First-principles data

With r²SCAN, we obtain for WRu₆ (No. 12) (in the unit cell of WMo₆) a ⟨dNN⟩ of 2.656 Å and an average Ru-site bond length (8 nearest neighbors) of 2.752 Å.
Calculations on rhombohedral UCdO₄ with r²SCAN yield a volume per atom of 12.6 Å³/atom. As measured, UCdO4 (Cmmm) has a volume of 14.09 Å³/atom (diffraction).
Calculations on Pb₃Sb₂O₈ (No. 12) with MACE-MPA-0 (machine-learned potential) (remark: doubtful: it includes the strain energy of another functional's geometry) yield a ΔHf of -1.32 eV per atom.
Calculations on In2GeS (Pmn21) with PBEsol yield a volume per atom of 27.5 Å³/atom.
With MEAM (force field), we obtain for CoPd₅ (No. 155) a C44 of 61.09 GPa, a Poisson's ratio (Voigt–Reuss–Hill average) of 0.355, a polycrystalline P-wave velocity of 5.354 km s⁻¹, a vt (polycrystal) of 2.540 km s⁻¹ and a Debye temperature from elastic constants of 353.3 K.
Calculations on Gd₂Mn₂O₇ (No. 12) ([100] axis strained uniaxially by -1.2%) with PBEsol yield a total magnetic moment per atom of 1.82 Bohr magnetons per atom.
With HSE06, we obtain for LiCd₂GaTe₄ (No. 121) a ΔHf of -0.67 eV per atom.
With PBEsol, we obtain for CuBSSe (No. 9) ((100) in-plane biaxial strain of +0.8%) a hole effective mass (harmonic mean over directions) of 0.356 m_e, a median optical excitation energy of 4.789 eV, an E_strain of 1.329 meV atom⁻¹ and a half-trace of the in-plane stress tensor (compression negative) of 1.821 GPa.
With HSE06+D3(BJ), we obtain for C₂H₈IN (No. 12) (at a pressure of 3 GPa) a volume per atom of 9.3 Å³/atom.
With rVV10, we obtain for SbSeCl (No. 8) a ΔE vs. P21/m order of -4.626 meV atom⁻¹.
With PBEsol, we obtain for Zr₂Ti₃Cr (No. 166) a total magnetic moment per atom of 0.19 Bohr magnetons per atom.
With HSEsol, we obtain for Ti₂WAl₂ (No. 12) ((001) in-plane biaxial strain of -1.2%) a calculated band gap Eg of 0.00 eV.
Calculations on InGeTe₃ (No. 162) ((0001) in-plane biaxial strain of +1%) with N12-SX yield a calculated minimum vertical band gap of 1.277 eV.
Calculations on AgFe₄MnSe₈ (No. 216) with PBEsol (remark: not the ground state) yield a DOS within ~0.4 eV of EF of 1.022 states/eV per atom, a spin polarisation of the electronic states near the Fermi level of -38.34 % and a maximum local spin moment of 3.286 μB.
With HSE06, we obtain for Cu₃InSe₆ (No. 65) (remark: doubtful: it includes the strain energy of another functional's geometry) a ΔHf of -0.04 eV per atom.
Calculations on Li₂TiF₆ (No. 136) with HSE06 yield a calculated band gap Eg of 6.77 eV.